At the r²SCAN level, Co2GaB2 [Immm, #71] shows a calculated bandgap of 0.00 eV.
At the GW (G₀W₀@HSE06) level, trirutile Bi2MgO6 (start: HSE06) shows a calculated bandgap of 1.66 eV. Experiment gives it an optical gap of 1.8 eV (at an unstated temperature, on a degenerate n-type polycrystal).
At the HSE06 level, NdZnAsO [P4/nmm] (remark: 4f levels left out) shows a calculated bandgap of 1.64 eV. Measurements on it find a band gap of 1.9 eV (optical).
At the HSE06 level, AlAs [P63mc, #186] shows a calculated bandgap of 2.30 eV. Experiment gives AlAs (zinc blende, F-43m) a band gap of 2.2 eV (300 K).
According to r²SCAN, La2WReN6 [R-3, #148] has a calculated bandgap of 0.00 eV.
According to HSE06, AgS2 [P21/c, #14] has a calculated bandgap of 1.71 eV.
According to G0W0 with spin-orbit coupling, Tl3InSn3O12 [P-1] has a calculated bandgap of 1.57 eV.
At the HSE06 level, ordered Hg0.25Zn0.75Te [P-43m, #215] shows a calculated bandgap of 1.60 eV.
According to HSE06, Hg8ZnTe9 [C2] has a calculated bandgap of 0.97 eV.
According to DD-r²SCANH with spin-orbit coupling, perovskite BaZrS3 has a calculated bandgap of 1.93 eV. When it is measured, the band gap is 1.7 eV (distorted perovskite, powder, photoluminescence and diffuse reflectance).
According to r²SCAN+D4, Zn2FeRu(P2O7)2 [P-1, #2] has a calculated bandgap of 1.29 eV.
According to HSE06, BeGeAs2 [Pca21, #29] has a calculated bandgap of 1.26 eV.
At the evGW0 level, LaGeTaO6 [P312, #149] shows a calculated bandgap of 6.10 eV.
According to HSE06, Li6TeS2 [I4/mmm, #139] has a calculated bandgap of 3.10 eV.
At the HSE06 level, LiAlTi2O6 [R3] shows a calculated bandgap of 4.89 eV.
According to r²SCAN, LiHg2GaSe4 [Pna21, #33] has a calculated bandgap of 0.95 eV.
According to GW (G₀W₀@r²SCAN), SmZrO2N [Pmn21, #31] (remark: 4f levels left out) has a calculated bandgap of 4.03 eV.
At the HSE06 level, Ba4AuAsS3 [P63/mmc, #194] shows a calculated bandgap of 0.00 eV.
According to HSE06, rocksaline MgWN2 has a calculated bandgap of 1.62 eV.
According to G0W0 with spin-orbit coupling, Cd4ZnBe3S8 [P1] has a calculated bandgap of 3.75 eV.
At the r²SCAN level, HfIrGa5 [P4/mmm, #123] shows a calculated bandgap of 0.00 eV.
At the r²SCAN level, BaSiF6 [R-3m] shows a calculated bandgap of 8.79 eV.
According to r²SCAN, CuAl2PN4 [Pnma] has a calculated bandgap of 2.40 eV.
According to HSE06, GaVO4 [P42/nmc, #137] has a calculated bandgap of 4.16 eV.